Calculated properties

compound, symmetry, case, method, result, observed
rhombohedral double perovskite OsCrSr₂O₆, -, -, DFT-r2SCAN, magnetization M 0.0 μB per atom, "saturation moment per atom 0.022 μB (polycrystal, 4.5 K, vibrating-sample magnetometry up to 35 T)"
RhMgSi, "Pnma, No. 62", -, DFT-r2SCAN, bandwidth of hyperbolic dispersion 0.00 eV; C* (CIE L*C*h) 10; L* 78; redness (a*) 2; b* 9; lowest principal plasma energy 3.59 eV, -
BiLaOS₂, "P2₁/m, No. 11", -, r2SCAN+rVV10, enthalpy of formation -2.0 eV atom⁻¹, -
Cd₂OBr₂, "I4̄m2, No. 119", -, DFT-r2SCAN, atomic volume 26 Å3/atom, -
SrPo₆Te₂, "P4/nmm, No. 129", -, DFT-PBEsol, atomic volume 36 Å3/atom, -
BaTiO3, I-43m, -, DFT-r2SCAN, enthalpy of formation -3.4 eV atom⁻¹, BaTiO3 (P4mm): formation enthalpy -1659.8 kJ/mol (298 K)
RhAgF₄, "P2/m, No. 10", -, DFT-HSE06, calculated energy band gap 2.8 eV, -
CsSnTaS5, P1, -, r2SCAN+rVV10, enthalpy of formation -1.0 eV atom⁻¹, -
Ra7BaPt, I4mm, -, anisotropic Eliashberg theory in PBEsol, anisotropic Eliashberg T_c 0.0 K, -
ScCuBaTe₃, "Cmcm, No. 63", temperature: 300, "self-consistent phonons (a learned potential corrected by r2SCAN, on DFT's structure as the potential relaxed it when warm)", "lowest static phonon frequency in the supercell at room temperature (SCPH, r2SCAN-corrected potential) 20 1/cm; static ω of the softest cell-doubling phonon (T = 300 K, SCPH, r²SCAN-corrected ML potential) 20 1/cm; static SCPH frequency of the lowest zone-center optical mode at room temperature using an r2SCAN-corrected MLIP 43 1/cm; degree of anharmonicity at room temperature (SCPH, machine-learned potential corrected to r2SCAN) 0.30; SCPH atomic volume at room temperature using an r2SCAN-corrected potential 30.04 Å3/atom; SCPH phonon free energy at room temperature using a machine-learned potential corrected to r2SCAN -57.8 meV/atom", -
ThAu2Ge2, I4/mmm, -, DFT-r2SCAN, bandwidth of hyperbolic dispersion 0.00 eV; C* (CIE L*C*h) 1; L* 80; redness (a*) -1; b* 1; lowest principal plasma energy 3.53 eV, -
MoMgBa₂N₄, "P2₁, No. 4", -, "an independent-particle absorption spectrum (r2SCAN, shifted to HSE06's gap)", birefringence at a wavelength of 589 nm 0.048; real part of the complex refractive index at 589 nm 2.45; calculated absorption onset relative to the band gap 0.07 eV, -
RbIBrCl, Cm, -, DFT-HSE06, calculated direct gap E_g^dir 2.96 eV; calculated E_g (with SOC) 2.78 eV, -
MoO₃, "Ama2, No. 40", -, DFT-r2SCAN, magnetization M 0.0 μB per atom, -
MgHgCd, I4mm, -, "r2SCAN, from the optical spectrum", intraband plasma frequency 6.94 eV, -
AuMn₂Ca₂P₃, "P3m1, No. 156", -, r2SCAN+rVV10, atomic volume 20 Å3/atom, -